With MS1, we obtain for Ba2SrIn3Si3H3 (space group R3) a cell volume per atom of 23.1 Å³ per atom.
With r²SCAN, we obtain for Ag8Cd (space group I4/mmm) a cell volume per atom of 17.6 Å³ per atom.
Calculations on Mg2Sc2Co (space group I4/mmm) (at 8 GPa) with LDA yield a cell volume per atom of 16.8 Å³ per atom.
Calculations on CrMoC2 (space group P-6m2) with PBEsol yield a cell volume per atom of 9.2 Å³ per atom.
Calculations on Y4Co3Zn (space group Pmm2) (-0.5% biaxial strain in the (010) plane) with r²SCAN (remark: doubtful: it relaxed to a cell whose proportions differ from the given one's by over 8%) yield a cell volume per atom of 21.6 Å³ per atom.
Calculations on PtAlIn (space group P4/nmm) (+0.75% axial strain in the [100] direction) with SevenNet-0 (machine-learned potential) yield a cell volume per atom of 20.0 Å³ per atom.
With PET-OMAD-S+D3(BJ) (machine-learned potential), we obtain for C10H12N2O8S2 (space group P-1) (under an applied pressure of 1.5 GPa) a cell volume per atom of 9.3 Å³ per atom. As measured, C10H12N2O8S2 (P-1) at ambient pressure has a volume of 10.53 Å³/atom (diffraction).
Calculations on Ti3Se4 (space group C2/m) (+1.5% axial strain in the [001] direction) with PBEsol yield a cell volume per atom of 18.8 Å³ per atom.